DFT results

compound & system & theory & calculated smallest direct gap [eV] & experiment \\
\hline
trirutile magnesium tantalate & (0 0 1) face, slab thickness = 4.6 Å & PBE0@PBE & 4.372 & MgTa2O6 (P42/mnm): optical gap 4.28 eV (at an unstated temperature, from the absorption edge in transmission, on a single crystal) \\
beta-cesium chloride & (0 0 1) face, slab thickness = 3.5 Å & HSE06 hybrid DFT & 5.451 & bulk CsCl (Pm-3m): band gap 8.3 eV \\